DFT results

Calculations on B20 FeSi(001) surface (slab thickness = 4.5 Å) with DFT-PBEsol (remark: doubtful: the gap is so narrow that the bands may be crossed or inverted) yield a calculated energy band gap of 0.1 eV. Experimentally, bulk FeSi (P213) has a band gap of 0.06 eV (electrical transport).

Calculations on monoclinic AlGaInN3(010) surface in Cm (slab thickness = 6.5 Å) with HSE06@PBE yield a calculated energy band gap of 2.3 eV.

Calculations on a sheet of MoSeTe in P63mc (3 layers) with DFT-PBE yield a calculated energy band gap of 0.2 eV.

With TASK, we obtain for tetragonal HfMg2SiAs4 in I-4 a calculated energy band gap of 1.8 eV.

Calculations on hexagonal YLaCl6 in P-6 with vdW-DF-cx yield a calculated energy band gap of 3.9 eV.

With DFT-PBEsol, we obtain for hexagonal TiGeO4 in P63mc a calculated energy band gap of 4.4 eV.

Calculations on rhombohedral CaBaF4(11-20) surface in R-3m (slab thickness = 4.2 Å) with DFT-PBE yield a calculated energy band gap of 5.7 eV.

Calculations on B2 CoHf(110) surface (slab thickness = 13.2 Å) with DFT-PBE (remark: not the ground state) yield a calculated energy band gap of 0.0 eV.

Calculations on monoclinic Ge2SiN4(010) surface in P21/m (slab thickness = 7.6 Å) with HSE06@PBE yield a calculated energy band gap of 2.2 eV.

With PBE0@PBE, we obtain for Al2AsP in Cm a calculated energy band gap of 3.1 eV.

With HSE06@PBE, we obtain for the (100) surface of Tl2AlInSe4 in I-42m (8.0 Å film) a calculated energy band gap of 1.7 eV.

Calculations on Ru2Co3Si5 in P4/mmm with DFT-PBEsol yield a calculated energy band gap of 0.0 eV.

Calculations on orthorhombic GeSiO4(110) surface in C2221 (slab thickness = 10.0 Å) with PBE0@PBE yield a calculated energy band gap of 6.5 eV.

With DFT-PBEsol, we obtain for HfGeO4 in F-43m a calculated energy band gap of 4.8 eV.

Calculations on a sheet of trigonal GaInS2 in P-3m1 (1 ML) with PBE+D3(BJ) yield a calculated energy band gap of 2.0 eV.

With PBE+D3(BJ), we obtain for monoclinic MgSiO3(100) surface in C2/m (slab thickness = 18.5 Å) a calculated energy band gap of 4.6 eV. Experimentally, bulk MgSiO3 (enstatite, Pbca) has a band gap of 8.8 eV (300 K, normal-incidence specular reflectance).

With GW (G₀W₀@PBE), we obtain for zinc-blende BN a calculated energy band gap of 6.0 eV. In the lab, it shows a band gap of 6.4 eV (zincblende, 300 K, indirect).

Calculations on tetragonal HfZrPb2O6 in I4/m with HSE06@PBE yield a calculated energy band gap of 3.1 eV.

Calculations on S-phase Al2CuMg(010) surface (slab thickness = 13.8 Å) with DFT-PBEsol yield a calculated energy band gap of 0.0 eV.

Calculations on tetragonal Sr2SeS in P4/mmm with DFT-PBEsol yield a calculated energy band gap of 2.1 eV.

With HSE06@PBE, we obtain for a sheet of rhombohedral Sb2SeTe2 in R3m (N = 3 layers) a calculated energy band gap of 0.3 eV. When bulk Sb2SeTe2 (alloy, R-3m) is measured, the band gap is 0.42 eV (98 K, FTIR).

Calculations on orthorhombic Pt2GeSi(100) surface in Pmma (slab thickness = 9.8 Å) with r²SCAN+rVV10 yield a calculated energy band gap of 0.0 eV.

With DFT (LDA), we obtain for galena (PbS) a calculated energy band gap of 0.4 eV. In experiments on it, the band gap is 0.4 eV (bulk).

With HSE06@PBE, we obtain for monoclinic YLaO3(010) surface in P21/m (slab thickness = 7.5 Å) a calculated energy band gap of 4.3 eV.